Simulation summary

At the r2SCAN level, monoclinic GdBi₃O₆ (space group C2/c) shows a bulk modulus of 33 GPa. According to r2SCAN, rhombohedral Ba₉W₇O₂₇ (space group R3̄m) has a bulk modulus of 131 GPa. At the PBEsol level, ZrTaC2 (space group R-3m) shows a bulk modulus of 290 GPa. According to r2SCAN+rVV10, R-niobium(V) oxide has a bulk modulus of 167 GPa. At the r2SCAN level, tetragonal Y₂ScSi₂ (space group P4/mbm) shows a bulk modulus of 86 GPa. According to r2SCAN, GaAlO3 (space group Pna21) has a bulk modulus of 206 GPa. At the r2SCAN level, Ba3Al12Se20 (space group Pmn21) shows a bulk modulus of 29 GPa. According to r2SCAN, tetragonal Ti₂₉N₃₀ (space group P4/m) has a bulk modulus of 290 GPa. At the r2SCAN level, orthorhombic Ba₂TiS₄ (space group Pnma) shows a bulk modulus of 35 GPa. At the r2SCAN level, triclinic Gd₃CuO₆ (space group P1̄) shows a bulk modulus of 138 GPa. At the r2SCAN level, tetragonal Na₂CeHgF₈ (space group P4/nmm) shows a bulk modulus of 63 GPa. According to r2SCAN, cubic TiV₇C₈ (space group Fm3̄m) has a bulk modulus of 315 GPa. At the PBEsol level, orthorhombic Mn₃ZnB₄ (space group Pmmm) shows a bulk modulus of 216 GPa. At the r2SCAN level, tetragonal Li₂Zn₂GaAlAs₄ (space group I4̄2m) shows a bulk modulus of 64 GPa. Experiment gives AlAsO4 (trigonal, P3121) a bulk modulus of 36 GPa. At the r2SCAN level, orthorhombic AlAsO₄ (aluminum arsenate) (space group Cmmm) shows a bulk modulus of 237 GPa. At the r2SCAN level, orthorhombic RbMnZnAs₂ (space group Cccm) shows a bulk modulus of 30 GPa. According to PBEsol, monoclinic Zr₇NbNi₈BAs₇ (space group Pm) has a bulk modulus of 183 GPa. At the r2SCAN level, tetragonal CaSc₃SiAs (space group P4/nmm) shows a bulk modulus of 69 GPa. At the r2SCAN level, monoclinic CsBa₂AgHg₂Te₂Se₂F₂ (space group Cm) shows a bulk modulus of 28 GPa. At the r2SCAN+rVV10 level, tetragonal Ca₃Mg₂Se₅ (space group I4̄) shows a bulk modulus of 58 GPa. At the r2SCAN+U level, InWO4 (space group Cmmm) shows a bulk modulus of 214 GPa. According to r2SCAN, Ta4ReAu2 (space group I4/mmm) has a bulk modulus of 235 GPa. In the lab, MgS (Fm-3m) shows a bulk modulus of 78.9 GPa (powder, high-pressure equation of state). At the r2SCAN level, NiAs-type magnesium sulfide shows a bulk modulus of 79 GPa. According to r2SCAN+rVV10, hexagonal La₃AgSnS₇ (space group P6₃) has a bulk modulus of 64 GPa.